magnesium cadmium mercury sulfide MgCdHgS₃ (Cm) by r2SCAN => volume 24.6 Å³/atom
neodymium bismuth oxide Nd₂BiO₂ (I4/mmm) by PBEsol => volume 21.0 Å³/atom
wurtzite BeO, at 4 GPa by r2SCAN => volume 6.8 Å³/atom; vs observed: BeO (P63mc) at ambient pressure: volume = 6.90 Å³/atom (diffraction)
intermetallic Rh₄CuAl₅ (P-6m2) by HSE06 => volume 14.0 Å³/atom
intermetallic MoPt₂ (I4/mmm) by MACE-MPA-0 (machine-learned potential) => volume 15.9 Å³/atom; vs observed: MoPt2 (Immm): volume = 14.77 Å³/atom (diffraction)
hafnium zirconium silver nitride Hf₂ZrAgN (P4/mmm) by HSE06 => volume 17.3 Å³/atom
InAl₃N₃Sb (Pm) by HSE06 => volume 16.1 Å³/atom
GaBN₂ (Cm) by LDA => volume 8.4 Å³/atom
Cs3AuI2 (I4/mmm) by PBEsol => volume 52.9 Å³/atom
BaCa3ZnAg (Imm2) by PET-OMAD-S (machine-learned potential) => volume 31.9 Å³/atom
SnPbGe₃Si₃ (Pm) by SevenNet-0 (machine-learned potential) => volume 26.1 Å³/atom
Li₂ThGeSe₃S (Pm) by r2SCAN => volume 23.2 Å³/atom
zinc molybdenum oxide ZnMoO₄ (P2₁/c), ε_biax = -1% in the (001) plane by PET-OMAD-S (machine-learned potential) => volume 25.8 Å³/atom; vs observed: unstrained ZnMoO4 (P-1): volume = 14.27 Å³/atom (diffraction)
YZrZnCd (I4/mmm) by PBEsol => volume 21.3 Å³/atom
Mo5W (P4/mmm) by GAM => volume 15.8 Å³/atom
NaYRuH6 (F-43m), -2.4% biaxial strain in the (111) plane by vdW-DF-cx => volume 9.1 Å³/atom
δ-AuSn (P63/mmc), +2.4% biaxial strain in the (0001) plane by PBEsol => volume 23.3 Å³/atom; vs observed: unstrained AuSn (P63/mmc): volume = 22.35 Å³/atom (diffraction)
Y₂AsTe (R-3m) by SCAN => volume 26.8 Å³/atom
Y3PTe2 (P-3m1) by MS2 => volume 26.6 Å³/atom
CdZn2SeTe2 (Imm2) by MACE-MPA-0 (machine-learned potential) => volume 29.9 Å³/atom
MgPb₂S₂Se (I4/mmm), at 8 GPa by r2SCAN => volume 22.2 Å³/atom
ilmenite CdSnO₃ (R-3), ε_biax = +2.4% in the (10-10) plane by r2SCAN => volume 13.4 Å³/atom
In2AlNAs2 (I-4m2), +0.5% biaxial strain in the (001) plane by MS1 => volume 22.1 Å³/atom
intermetallic CoCuAg₈ (Cmmm) by PBEsol (remark: not the ground state) => volume 15.5 Å³/atom